tetragonal Cr2VO6 (space group P42/mnm)
functional: r²SCAN
energy of formation: -2.36 eV/atom

rhombohedral PbBi2Se4 (space group R-3m)
functional: HSE06+D3
energy of formation: -0.47 eV/atom

monoclinic AgAsO2 (space group C2)
functional: r²SCAN
energy of formation: -0.89 eV/atom

orthorhombic Y5Si2Bi2 (space group Cmce)
functional: r2SCAN+rVV10
energy of formation: -0.97 eV/atom

Cu2Ta2O7 (space group P-1)
functional: r2SCAN+U
energy of formation: -2.24 eV/atom

hexagonal Tb3CuSnSe7 (space group P63)
functional: r2SCAN+rVV10
energy of formation: -1.52 eV/atom

tetragonal NbPt6Ga (space group P4/mmm)
functional: r²SCAN
energy of formation: -0.61 eV/atom

orthorhombic CaW2O6 (space group Cmcm), without spin polarization
functional: r2SCANh
energy of formation: -2.46 eV/atom

triclinic Fe9Al7O24 (space group P1)
functional: r2SCAN+U
energy of formation: -2.41 eV/atom

α-RbN3
functional: r2SCANh
energy of formation: -0.15 eV/atom
measured: formation enthalpy -3.766 kJ/mol (298.15 K, National Bureau of Standards evaluation of thermochemical measurements)

Ba2Ge (space group Pnma)
functional: r²SCAN
energy of formation: -0.64 eV/atom

KVO2(SeO4)·H2O (space group P21/c)
functional: HSE06
energy of formation: -1.46 eV/atom

ZnAl10O16 (space group R3m)
functional: r²SCAN
energy of formation: -3.17 eV/atom

Li3YIn4 (space group R-3m)
functional: r²SCAN
energy of formation: -0.41 eV/atom

Na2WO4 (space group Fd-3m)
functional: HSE06
energy of formation: -2.16 eV/atom
measured: formation enthalpy -1547 kJ/mol

monoclinic RhSbAs (space group P21), without spin polarization
functional: r²SCAN
energy of formation: -0.52 eV/atom

monoclinic AgGeSiP3 (space group Cm)
functional: r2SCANh
energy of formation: -0.09 eV/atom

tetragonal Sc3Mg2Pd3 (space group P4/mmm)
functional: r²SCAN
energy of formation: -0.65 eV/atom

tetragonal NaAlTe2 (space group I4/mcm)
functional: B3LYP
energy of formation: -0.90 eV/atom

monoclinic Ag2HgGeTeSe3 (space group Cm)
functional: r2SCAN+rVV10
energy of formation: -0.18 eV/atom

4H-CdBr2
functional: HSE06+D3
energy of formation: -0.99 eV/atom
measured: CdBr2 (C19, R-3m): formation enthalpy -1.092 eV/atom (298.15 K)

orthorhombic ZrMoMn (space group Imma)
functional: r²SCAN
energy of formation: -0.11 eV/atom

orthorhombic BaLaGaO4 (space group Cmc21)
functional: HSE06
energy of formation: -2.73 eV/atom

ZnAl5O8 (space group F-43m)
functional: r²SCAN
energy of formation: -2.84 eV/atom

tetragonal RbTl2Sn2 (space group I4/mmm)
functional: r2SCAN+rVV10
energy of formation: -0.16 eV/atom

rhombohedral Ba3Mo2O9 (space group R-3c)
functional: HSE06
energy of formation: -2.57 eV/atom

tetragonal AgHg2AlS4 (space group I-42m)
functional: HSE06
energy of formation: -0.57 eV/atom

orthorhombic Sc5SbS4 (space group Immm)
functional: r²SCAN
energy of formation: -1.84 eV/atom

tetragonal Sr2ZnAl7 (space group P-4m2)
functional: r²SCAN
energy of formation: -0.27 eV/atom

AgPtO2 (space group P2/m)
functional: r²SCAN
energy of formation: -0.45 eV/atom

rhombohedral Hf5Ga2C3 (space group R-3m)
functional: r²SCAN
energy of formation: -0.91 eV/atom

Sc3CdN (space group Pm-3m)
functional: r²SCAN
energy of formation: -1.12 eV/atom